[DFT (r2SCAN)] Ba2Cu2CoO2S2 [I4/mmm], at 12 GPa: density of states N(E) averaged over approximately EF ± 0.2 eV = 0.320 states/eV per atom, electron spin polarization in an energy window around EF = -80.40 %, maximum atom-resolved spin moment = 1.967 μB [expt.: Ba2Cu2CoO2S2 (I4/mmm) at ambient pressure: ordered moment 4.45 μB (for Co, powder neutron diffraction)]
[hybrid DFT (HSE06)] r-BN [R3m], -2% uniaxial strain along [11-20]: calculated Eg = 5.31 eV [expt.: unstrained BN (3-layer polytype, R3m): optical gap 5.95 eV (8 K, micro-photoluminescence)]
[PET-OMat-S (machine-learned potential)] TiCo4Cu3 [I4/mmm], on the lattice of TiCo4Al3 (remark: without LO-TO splitting): highest-frequency Γ mode without LO–TO splitting = 245 1/cm
[GFN1-xTB (tight binding)] TiS2 (titanium(IV) sulfide) [P4_2/mnm] (remark: doubtful: it relaxed to a cell whose proportions differ from the given one's by over 8%; without LO-TO splitting): highest-frequency Γ mode without LO–TO splitting = 376 1/cm
[evGW0@r2SCAN] delta-gallium(II) selenide, +1% uniaxial strain along [11-20]: calculated min. direct gap = 2.118 eV [expt.: GaSe (P63mc): band gap 3.5 eV (film, 1 layer, 77 K, scanning tunnelling spectroscopy)]
[PET-OMAD-S (machine-learned potential)] Ge2BO3Br [P321]: minimum optical phonon frequency ω_min at the Γ point (imaginary modes negative) = 71.90 1/cm, average lattice thermal conductivity at 300 K = 0.901 W/(m K), lattice thermal conductivity perpendicular to the c axis at 300 K = 0.968 W/(m K), κL along the c axis at 300 K = 0.767 W/(m K), isotopically pure lattice thermal conductivity κ_pure at 300 K, averaged over x, y and z = 0.915 W/(m K)
[DFT (PBEsol)] SrSnO3 (strontium tin oxide) [Pm-3m], at 10 GPa: atomic volume = 12.6 Å³ per atom [expt.: SrSnO3 (Pnma) at ambient pressure: volume 13.07 Å³/atom (diffraction)]
[DFT (r2SCAN)] TlPS2Se2 [P1]: low-frequency dielectric constant = 13.5
[DFT-LDA] TiAu4Al3 [P4/mmm]: atomic volume = 15.7 Å³ per atom
[PET-MAD-S 1.6+D3(BJ) (machine-learned potential)] FrAlO2 [Fd-3m] (remark: without LO-TO splitting): highest-frequency Γ mode without LO–TO splitting = 859 1/cm
[hybrid DFT (HSE06)] CoInSn4 [P4/mmm] (remark: doubtful: it includes the strain energy of another functional's geometry): ΔEf = 0.20 eV per atom
[DFT (r2SCAN)] FeSi2 (iron disilicide) [P4/mmm], +2% uniaxial strain along [001], other dimensions held: mean distance to the closest neighbouring atom = 2.364 Å, shortest Fe nearest-neighbour distance = 2.364 Å, first-shell Fe bond distance (max.) = 2.364 Å
[r2SCAN+rVV10] W2OF8 [C2/m], +3.6% biaxial strain in the (001) plane (remark: doubtful: two programs disagree under rVV10): unit-cell edge length a = 6.091 Å, shortest F nearest-neighbour distance = 1.833 Å
[DFT-LDA] Pb2Fe2OS2F2 [I4/mmm], at 2 GPa: density of states N(E) averaged over approximately EF ± 0.2 eV = 0.400 states/eV per atom, electron spin polarization in an energy window around EF = -68.02 %, maximum atom-resolved spin moment = 3.465 μB
[PET-MAD-S 1.6 (machine-learned potential)] BaCu2SiS4 [I-42m]: C11 = 64.14 GPa, C12 = 93.91 GPa, C13 = 46.51 GPa, C33 = 67.24 GPa, C44 = 22.38 GPa
[DFT (PBEsol)] CdGePAs [I212121]: atomic volume = 23.5 Å³ per atom
[PET-OMat-S (machine-learned potential)] CsK2Au3 [P4/mmm]: atomic volume = 35.2 Å³ per atom
[DFT (PBEsol)] TiSiC2 [P-4m2], +2% uniaxial strain along [001], other dimensions held: minimum optical phonon frequency ω_min at the Γ point (imaginary modes negative) = 135.8 1/cm
[CAM-B3LYP] ordered Mg0.8Zn0.2S0.2Se0.2Te0.6 [Cm]: calculated Eg = 5.02 eV
[rev-vdW-DF2] CaAs2S4 [R-3m]: Hill-averaged shear modulus GH = 27.09 GPa, Young's modulus E in the Hill approximation = 66.90 GPa, C11 = 106.2 GPa, C12 = 33.82 GPa, C13 = 21.34 GPa
[DFT (PBEsol)] ordered Cd0.2Hg0.4Zn0.4O [R3m]: ΔEf = -0.84 eV per atom
[PET-OMat-S (machine-learned potential)] Ti3Mn2Fe [P4/mmm]: atomic volume = 13.2 Å³ per atom
[WC] CoAuP [P4/nmm]: calculated Eg = 0.00 eV
[DFT (PBEsol)] BaPbTe2 [R-3m] (remark: without LO-TO splitting): highest-frequency Γ mode without LO–TO splitting = 103 1/cm
[evGW@r2SCAN] ZnTlAlSe3Te [P1], -1.5% biaxial strain in the (001) plane, other dimensions held: calculated Eg = 1.54 eV
[DFT (r2SCAN)] coesite (SiO2) [C2/c], +1% biaxial strain in the (010) plane: low-frequency dielectric constant = 5.0 [expt.: unstrained SiO2 (amorphous, fused quartz): static permittivity 3.78 (at 1 kHz)]
[DFT (PBEsol)] Cu2MgSiSe2Te2 [Fmm2]: polycrystalline shear wave velocity = 2.088 km/s, Debye temperature (elastic) = 241.0 K
[M05-2X] InHI [Immm]: calculated min. direct gap = 4.144 eV
[DFT (r2SCAN)] TiOsP [P-62m]: unit-cell edge length a = 6.226 Å, unit cell dimension c = 3.709 Å, density = 10.77 g cm⁻³, mean distance to the closest neighbouring atom = 2.450 Å [expt.: a = 6.285, c = 3.625 Å (powder X-ray diffraction)]
[DFT-LDA] Te2Se [P63mc], at 3 GPa: minimum optical phonon frequency ω_min at the Γ point (imaginary modes negative) = 39.57 1/cm
[hybrid DFT (HSE06)] Ca2AgCuAs2 [P-6m2] (remark: without LO-TO splitting): highest-frequency Γ mode without LO–TO splitting = 241 1/cm
[DFT (r2SCAN)] ordered Mg0.5Zn0.5S [P3m1], +1.2% biaxial strain in the (0001) plane: atomic volume = 21.4 Å³ per atom